HSE predicts that AlIn₂Mg₃P₃Se₂S (Pmc2₁, orthorhombic) has a calculated energy band gap of 2.55 eV.

r²SCAN predicts that VCa₂O₄Cl (Pbcm, orthorhombic) has a B0 of 64 GPa.

r²SCAN predicts that Sn₁₀Cd₁₁Li₁₈S₃₈ (P1, triclinic) has an elastic shear modulus of 15 GPa and an E of 40 GPa.

r2SCAN+rVV10 predicts that MgCa₂Te₃ (P6₃/mcm, hexagonal) has a calculated smallest direct gap of 2.00 eV.

r²SCAN gives PtGeAs (P2₁3, cubic) a crystal density of 10.33 g/cc, an energy above the lowest-energy combination of other phases of 94 meV per atom, an atomization energy per atom of 4.52 eV/atom and an electronic DOS g(EF) of 0.72 per eV per atom.

r²SCAN predicts that HoLiTe₂ (I4₁/amd, tetragonal) has a mean atomic volume of 28.6 A^3/atom.

r²SCAN gives Na3Ta8N12 (P-31m) a crystal density of 10.65 g/cc, an energy above the lowest-energy combination of other phases of 113 meV per atom, an atomization energy per atom of 6.51 eV/atom and an electronic DOS g(EF) of 0.33 per eV per atom.

When ZrCo (Pm-3m) is measured, the shear modulus is 49.2 GPa (polycrystal, 296 K, ultrasonic) and the Young's modulus is 132 GPa (polycrystal, 296 K, ultrasonic). r²SCAN predicts that CsCl-type zirconium cobalt has an elastic shear modulus of 67 GPa and an E of 173 GPa.

r2SCAN+rVV10 gives cubic inverse perovskite Sr₃GeO (face: (0 0 1)) a surface energy γ of the (001) face with its energetically favored termination of 0.81 J/m² and a work function of the most stable (001) termination of 2.75 eV.

r²SCAN gives Al₃Ga₅GeO₁₄ (Cm, monoclinic) a mean atomic volume of 10.2 A^3/atom.

r2SCAN, with faces that a learned potential relaxed and DFT didn't gives InHf₃B₄ (P6̄m2, hexagonal) a formation energy of a 5 nm nanoparticle from MLIP-relaxed slabs (no DFT relaxation) of -0.631 eV/atom.

r²SCAN gives Ti₈ON₇ (Fm3̄m, cubic) a formation energy from the elements of -2.06 eV/atom.

r²SCAN predicts that a (001)-oriented Rh₆Pd₃₀Te₂₃ surface (P1, triclinic) has a r²SCAN adsorption energy E_ads of molecularly adsorbed H₂S of -0.89 eV.

r²SCAN predicts that Ga₆MoHf (Cmmm, orthorhombic) has a formation energy from the elements of -0.25 eV/atom.

HSE gives Be₆CsSi₉P₁₅ (Cm, monoclinic) a calculated energy band gap of 0.84 eV.

r²SCAN gives BaZr3N4 (R-3m) a crystal density of 6.99 g/cc, an atomization energy per atom of 6.46 eV/atom and an electronic DOS g(EF) of 0.274 per eV per atom.

r2SCAN+rVV10 gives LiTa2S4 (P-3m1) (no spin) a crystal density of 6.87 g/cc, an atomization energy per atom of 5.74 eV/atom and an electronic DOS g(EF) of 0.335 per eV per atom.

r²SCAN predicts that a (151)-oriented Al₅Ge surface (Cmmm, orthorhombic) has a WF of 4.23 eV.

r²SCAN predicts that AlCoSr₂O₆ (Fm3̄m, cubic) has a maximum local magnetic moment of 0.96 μ_B, a saturation magnetization of 0.22 T, an abs(P(EF)) of 100 % and an E(lowest non-FM order) − E(FM) of 51 meV per magnetic atom.

r²SCAN gives BiSbO2S (P21) a mean atomic volume of 22.1 A^3/atom.

r²SCAN predicts that cubic VSrO₃ (Pm3̄m, cubic) has a crystal density of 5.47 g/cc, an atomization energy per atom of 6.04 eV/atom and an electronic DOS g(EF) of 0.273 per eV per atom.

In the lab, NiSeO3 (phase not stated) shows a formation enthalpy of -135.6 kcal/mol (298 K). r2SCAN+U gives nickel selenite (NiSeO₃) (Pnma, orthorhombic) a formation energy from the elements of -1.07 eV/atom.

r2SCAN+rVV10 gives Bi₂Sr₉Te₆ (P2₁/c, monoclinic) a crystal density of 4.99 g/cc, an energy above the lowest-energy combination of other phases of 41 meV per atom and an atomization energy per atom of 3.95 eV/atom.

GGA-PBEsol gives Nb₅Hf₁₁N₁₆ (I4mm, tetragonal) a crystal density of 12.35 g/cc, an energy above the lowest-energy combination of other phases of 51 meV per atom and an electronic DOS g(EF) of 0.32 per eV per atom.

r2SCAN+rVV10 predicts that Zn₁₂CdMg₁₁O₂₄ (P3̄m1, trigonal) has a formation energy from the elements of -2.23 eV/atom.

r2SCAN+rVV10 gives a neutral Te vacancy (VTe) in Zn₃Mg₉As₄Te₆ (P3m1, trigonal) (Te-rich) a formation energy E_f of 3.65 eV.

r²SCAN gives a (0001)-oriented GaFe₈ surface (P3̄m1, trigonal) a surface energy σ of 2.23 J/m².

r²SCAN predicts that interstitial H (Hᵢ) in AlOs₃Ti₂ (P3̄m1, trigonal) has a binding energy for single-H insertion of -0.09 eV, a relaxation volume of one H interstitial of 3.2 Å³ and a net cell magnetic moment change ΔM for one added H atom of 0.00 μ_B.

As measured, Ta0.5W0.5B (alloy, Cmcm) has a bulk modulus of 337 GPa (radial X-ray diffraction in a diamond-anvil cell). GGA-PBEsol gives WTaB₂ (C2/m, monoclinic) a B0 of 331 GPa.

When Sr2B5O9(OH)·H2O (P1) is measured, the volume is 9.97 Å³/atom (296 K, diffraction). r²SCAN predicts that Sr2B5O9(OH)·H2O (P1) has a mean atomic volume of 10.0 A^3/atom.

r2SCAN, against HSE06's band edges predicts that P substituting for Ge (PGe) in BaSi2-type barium digermanide has a P donor ionization energy of 0.05 eV, an acceptor transition level relative to the valence band maximum of 0.94 eV and a deepest defect transition level, from the nearer of the VBM and CBM of 0.05 eV.

r2SCAN+rVV10 predicts that Nb₃TeBrCl₆ (P3m1, trigonal) has a B0 of 24 GPa.